First-principles data

- BaO6PbTi2 (Pmm2, orthorhombic), +2% uniaxial strain along [001], other dimensions held: r2SCAN meta-GGA (remark: doubtful) conduction-band effective mass 0.76 m_0
- Nb3O8V (Cmmm, orthorhombic): revTPSS electronic density of states near the Fermi level (within about 0.4 eV) 0.430 states/eV per atom, spin polarization near the Fermi level 32.81 %, max. atomic spin moment ms 1.996 μ_B
- hexagonal GaMnPt, spins alternating (10-10) planes: DFT-LDA calculated band gap 0.00 eV
- Ba2HgO3 (C2/c, monoclinic): MACE-MPA-0 (machine-learned potential) (remark: without LO-TO splitting) ω_max(Γ) 417 1/cm
- V2O5 (Pmm2), on the lattice of Ta2O5: DFT (PBE) net magnetic moment μ 0.00 μB per atom
- S4Se4Sn3V (P-3m1, trigonal), -3% uniaxial strain along [1-100], other dimensions held: PBE+D3(BJ) mean nearest-neighbour (NN) spacing 2.555 Å, shortest center-to-vertex distance in the S coordination polyhedron 2.541 Å, d_max from S to its first coordination shell 2.574 Å
- Cd4SSe2Te (Pm), -2% biaxial strain in the (001) plane: r2SCAN meta-GGA hole effective mass mh* harmonically averaged over directions 0.275 m_0, strain energy 5.430 meV per atom, average of the two in-plane principal stresses (tension taken as positive) -1.365 GPa
- ordered Zr0.75Hf0.25O2 (Pmm2, orthorhombic), +1% uniaxial strain along [001]: r2SCAN meta-GGA length of lattice vector a 3.590 Å, length of lattice vector b 7.176 Å, c-axis lattice parameter 5.265 Å, ρ 7.104 g/cm³, mean nearest-neighbour (NN) spacing 2.064 Å, shortest center-to-vertex distance in the O coordination polyhedron 2.054 Å
- Al3O6Ti (R3, rhombohedral): DFT (PBE) ρ 4.014 g/cm³, mean nearest-neighbour (NN) spacing 1.893 Å, length of lattice vector a 4.913 Å, c-axis lattice parameter 13.35 Å, mean distance between the aluminum site and the 6 closest atoms 1.944 Å
- LaMg2Ni9 (R-3m, rhombohedral): DFT (PBEsol) cell volume per atom 13.2 A^3/atom
- BiCu6In (Pmm2, orthorhombic), +3.6% biaxial strain in the (001) plane, other dimensions held: PET-OMat-S (machine-learned potential) strain energy 23.24 meV per atom, average of the two in-plane principal stresses (tension taken as positive) 6.140 GPa
- Co3Pt3Al2 (Fmmm), spins ferromagnetic: DFT (PBEsol) cell volume per atom 13.0 A^3/atom
- cassiterite (tin dioxide), -2% biaxial strain in the (110) plane: DFT-LDA cell volume per atom 11.3 A^3/atom; vs experiment: unstrained SnO2 (P42/mnm): volume = 11.92 Å³/atom (diffraction)
- HfSnS2Se2 (P3m1), -1.2% biaxial strain in the (0001) plane: PBE0 calculated band gap 1.89 eV
- Br2Li4Se2Sr (P4/mmm, tetragonal): PET-OMAD-S (machine-learned potential) formation energy from the elements -1.48 eV per atom
- Mo2Se7Sn2Te (Pm, monoclinic): PET-OMAD-S (machine-learned potential) (remark: doubtful: it includes the strain energy of another functional's geometry) formation energy from the elements -0.37 eV per atom